At the GGA-PBEsol level, Ta3Nb4N7 (C2/m, monoclinic) (at 3 GPa) shows a longest Ta bond length in the first coordination shell of 2.174 angstrom and a relative volume change of -0.859 %.
At the PET-OMat-S (machine-learned potential) level, Ge9Sn (Imm2, orthorhombic) shows an arithmetic mean of the Voigt and Reuss shear moduli of 37.11 GPa and a VRH Young's modulus of 90.14 GPa.
At the GFN1-xTB (tight binding) level, SnSi7C8 (P3m1, trigonal) shows a calculated min. direct gap of 2.622 eV.
At the GGA-PBE level, Fe2PtPdNi4 (Pmmm, orthorhombic) (+2% biaxial strain in the (001) plane) shows an electronic DOS in a window of about ±0.2 eV centered on the Fermi energy of 0.734 states/eV per atom, a spin polarization near E_F of -60.42 % and a highest spin moment of any atom of 3.091 μ_B.
According to DFT-LDA, MoTaSe4 (P-6m2, hexagonal) has an electronic DOS in a window of about ±0.2 eV centered on the Fermi energy of 0.451 states/eV per atom.
According to GGA-PBE, Na2BiSbO6 (R3, rhombohedral) (+1% biaxial strain in the (0001) plane) has a calculated band gap of 1.37 eV.
According to PET-OMat-S (machine-learned potential), TlGaPAs (Pmm2) (on the lattice of TlInPAs) has an arithmetic mean of the Voigt and Reuss shear moduli of 25.17 GPa, a VRH Young's modulus of 58.64 GPa, a Poisson's ratio ν_H in the Hill approximation of 0.165, a longitudinal wave speed c_L in a polycrystal of 3.406 km s⁻¹, a shear sound speed (polycrystalline) of 2.158 km s⁻¹ and an elastic Debye temperature θ_D of 229.5 K.
According to GGA-PBEsol, WGeSi (Cm, monoclinic) (+2.4% uniaxial strain along [100]) has a longest Ge bond length in the first coordination shell of 2.784 angstrom and an average strain perpendicular to the loading direction of -0.387 %.
At the LAK level, Bi2Ru2O7 pyrochlore shows a cell volume per atom of 12.8 Å3/atom.
At the r²SCAN level, Au3PTe4 (I-42m, tetragonal) shows a mass per unit volume of 7.935 g/cc, a nearest-neighbor distance averaged over all atoms of 2.635 angstrom, a cell length a of 6.217 angstrom, a lattice constant c of 12.26 angstrom and a mean distance between the gold site and the 4 closest atoms of 2.711 angstrom.
According to PBE+D3(BJ), Sn5S3Se7 (Cm, monoclinic) (+1.2% shear strain between [010] and [100]) has a strain-induced change in total energy of 0.362 meV/atom and a τ of 0.398 GPa.
According to EAM (force field), CoAuAl (P3m1, trigonal) (remark: doubtful: it relaxed to a cell whose proportions differ from the given one's by over 8%) has a bulk modulus B_0 of 139 GPa.
According to r²SCAN, GaAl (Cmmm, orthorhombic) has a calculated band gap of 0.00 eV.
At the vdW-DF-cx level, InGaS2 (P-6m2, hexagonal) (-2.25% uniaxial strain along [1-100], other dimensions held) shows a hole conductivity effective mass (directional harmonic mean) of 0.355 m₀.
In experiments on Al (Fm-3m), the band gap is 0 eV (a metal, no gap). According to TPSS, Al (Cmcm, orthorhombic) has a calculated band gap of 0.00 eV.
At the GGA-PBEsol level, KLiAu2 (P4/mmm) (at 2 GPa) shows a cell length a of 3.119 angstrom, a lattice constant c of 7.809 angstrom, a mass per unit volume of 9.616 g/cc, a nearest-neighbor distance averaged over all atoms of 2.770 angstrom and a mean distance between the potassium site and the 12 closest atoms of 3.227 angstrom.
According to optB86b-vdW, a sheet of In3Se2S (+1.5% biaxial strain in its plane) has a calculated band gap of 1.29 eV.
At the SCAN level, CdMg (Pm-3m, cubic) shows an electronic DOS in a window of about ±0.2 eV centered on the Fermi energy of 0.304 states/eV per atom and a mean Fermi velocity ⟨v_F⟩ of 13.12 10⁵ m/s.
At the r²SCAN level, β-quartz SiO2 (+1% uniaxial strain along [0001]) shows a strain-induced change in total energy of 0.427 meV/atom and a uniaxial stress (tension positive) of 1.079 GPa.
According to SCAN, LaBaAlTiO6 (F-43m, cubic) (on the lattice of LaPbAlTiO6) (remark: doubtful) has a CBM effective mass of 1.51 m₀.
In the lab, LiTaO3 (R3c) shows a formation enthalpy of -1416 kJ/mol (rhombohedral, powder, 298 K, oxide melt solution calorimetry with thermochemical cycle). According to r²SCAN, ferroelectric LiTaO3 (R3c, rhombohedral) has a formation energy from the elements of -2.95 eV per atom.
According to GGA-PBEsol, Sr5Cl2Br8 (P4/n, tetragonal) has an arithmetic mean of the Voigt and Reuss shear moduli of 14.59 GPa, a VRH Young's modulus of 37.50 GPa, an elastic stiffness constant C11 of 56.23 GPa, an elastic stiffness constant C12 of 23.45 GPa and an elastic stiffness constant C13 of 18.95 GPa.
According to GGA-PBE, K2PtH6 (Fm-3m, cubic) has a low-frequency dielectric constant of 5.9.
At the PET-OMat-S (machine-learned potential) level, Hf2WC3 (I4/mmm, tetragonal) shows an arithmetic mean of the Voigt and Reuss shear moduli of 178.4 GPa, a VRH Young's modulus of 435.1 GPa, an elastic stiffness constant C11 of 479.3 GPa, an elastic stiffness constant C12 of 183.0 GPa, an elastic stiffness constant C13 of 103.5 GPa and an elastic stiffness constant C33 of 589.4 GPa.